{"compound": "CsNa2BiSe4", "space_group": "I-42m", "method": "vdW-DF-cx", "lowest Γ-point phonon frequency excluding acoustic modes (imaginary reported as negative) [1/cm]": 22.77}
{"compound": "SrCd2As2", "space_group": "P-3m1", "system": "-0.8% uniaxial strain along [0001]", "method": "r2SCAN meta-GGA", "volume per atom [Å³/atom]": 25.8}
{"compound": "WMo2Se6", "space_group": "P-6m2", "method": "GFN1-xTB (tight binding)", "remark": "doubtful: it relaxed to a cell whose proportions differ from the given one's by over 8%", "calculated Eg [eV]": 1.03}
{"compound": "cubic BaZrO3", "space_group": "Pm-3m", "system": "-3% biaxial strain in the (110) plane", "method": "DFT (PBEsol)", "remark": "without LO-TO splitting", "highest Γ-point phonon frequency [1/cm]": 604, "experimental value": "unstrained BaZrO3 (cubic perovskite, Pm-3m): highest zone-centre phonon = 516 cm⁻¹ (single crystal, infrared reflectivity with Kramers-Kronig analysis)"}
{"compound": "MnCo2Pb", "space_group": "Fm-3m", "method": "DFT-LDA", "DOS near EF (about ±0.2 eV) [states/eV per atom]": 0.373, "average Fermi velocity [10⁵ m/s]": 5.108, "degree of spin polarisation around EF [%]": 65.05, "maximum site-projected spin moment [μ_B]": 3.063}
{"compound": "YAg", "space_group": "Cmcm", "method": "rev-vdW-DF2", "DOS near EF (about ±0.2 eV) [states/eV per atom]": 0.919, "average Fermi velocity [10⁵ m/s]": 3.069}
{"compound": "BaCu2O4", "space_group": "I41/a", "method": "HSE12s", "calculated Eg [eV]": 2.32}
{"compound": "TiHfZrTaSe8", "space_group": "Cm", "system": "at 4 GPa", "method": "rev-vdW-DF2", "DOS near EF (about ±0.4 eV) [states/eV per atom]": 0.358}
{"compound": "ramsdellite-type titania", "method": "DFT (PBEsol)", "volume per atom [Å³/atom]": 11.3, "experimental value": "volume = 11.43 Å³/atom (diffraction)"}
{"compound": "ScIn2YN4", "space_group": "Pmm2", "method": "MACE-MPA-0 (machine-learned potential)", "bulk modulus [GPa]": 108}
{"compound": "PuCoC2", "space_group": "Amm2", "system": "+2.25% biaxial strain in the (001) plane, other dimensions held", "method": "DFT (PBEsol)", "DOS near EF (about ±0.2 eV) [states/eV per atom]": 1.844, "average Fermi velocity [10⁵ m/s]": 0.767, "degree of spin polarisation around EF [%]": 88.04, "maximum site-projected spin moment [μ_B]": 4.434, "strain energy Es [meV/atom]": 14.12, "mean biaxial stress (tension positive) [GPa]": 8.103}
{"compound": "Hf2Sn", "space_group": "I4/mmm", "system": "+1.5% biaxial strain in the (001) plane", "method": "r2SCAN meta-GGA", "strain component in the direction normal to (001) [%]": -1.123}
{"compound": "BaIr", "space_group": "R-3m", "method": "SCAN", "DOS near EF (about ±0.2 eV) [states/eV per atom]": 1.288, "average Fermi velocity [10⁵ m/s]": 2.790}
{"compound": "CsPbInBr5Cl", "space_group": "P1", "system": "at 3 GPa", "method": "MACE-MPA-0 (machine-learned potential)", "volume per atom [Å³/atom]": 30.9}
{"compound": "NbRuCoGa", "space_group": "F-43m", "method": "r2SCAN meta-GGA", "formation energy [eV per atom]": -0.40}
{"compound": "Mg2ScWO6", "space_group": "R3", "system": "R3 order with 25% unlike pairs", "method": "DFT (PBEsol)", "DOS near EF (about ±0.4 eV) [states/eV per atom]": 0.606, "E − E(R3 order, 100% unlike pairs) [meV/atom]": -0.988}
{"compound": "CaMg2S3", "space_group": "C2/m", "method": "HSE06 hybrid DFT", "calculated density [g/cm³]": 2.643, "mean nearest-neighbor separation [angstrom]": 2.624, "a [angstrom]": 6.579, "b-axis length [angstrom]": 11.40, "cell parameter along the c axis [angstrom]": 6.569, "cell angle beta (conventional cell) [°]": 109.4}
{"compound": "C4H11NO2Se", "space_group": "Pmn21", "method": "rVV10", "lowest Γ-point phonon frequency excluding acoustic modes (imaginary reported as negative) [1/cm]": 29.06}
{"compound": "Ge2SnSiO8", "space_group": "Pmmm", "method": "MACE-MPA-0+D3(BJ) (machine-learned potential)", "bulk modulus [GPa]": 219}
{"compound": "ordered Cs1.5Rb0.5S", "space_group": "P-4m2", "method": "DFT (PBEsol)", "bulk modulus [GPa]": 16}
{"compound": "LaIrGe3", "space_group": "I4mm", "method": "r2SCAN meta-GGA", "calculated Eg [eV]": 0.00, "experimental value": "band gap = 0 eV (a metal, no gap)"}
{"compound": "Fe5Pt4Ni", "space_group": "P4/mmm", "method": "EAM (force field)", "bulk modulus [GPa]": 194}
{"compound": "Sc5FeAg4", "space_group": "P4/mmm", "method": "MS1", "volume per atom [Å³/atom]": 19.0}
{"compound": "Sr9Cd4Bi9", "space_group": "Pbam", "method": "HSE06 hybrid DFT", "DOS near EF (about ±0.4 eV) [states/eV per atom]": 0.240}